compound  symmetry  case  measured  theory  cell volume per atom [A^3/atom]
cubic perovskite KPaO$_{3}$  -  -  -  r²SCAN  16.5
SrLuScO$_{4}$  Cmcm, No. 63  -  -  r²SCAN  13.7
LiBaInP2  C2/m  -  -  GGA-PBE  25.1
Li3CoNiGa3  R3m  no spin  -  r²SCAN  12.4
CsPt2Hg2  I4/mmm  -  -  r2SCAN+rVV10  24.9
NbMnSb  F$\bar{4}$3m, No. 216  -  -  GGA-PBE  18.5
kesterite-type Cu$_{2}$ZnSnSe$_{4}$  -  -  Cu2ZnSnSe4 (I-42m): volume 22.93 Å³/atom (diffraction)  HSE  23.5
Rb$_{2}$CuHgCl$_{6}$  C2/c, No. 15  -  -  r2SCAN+rVV10  27.5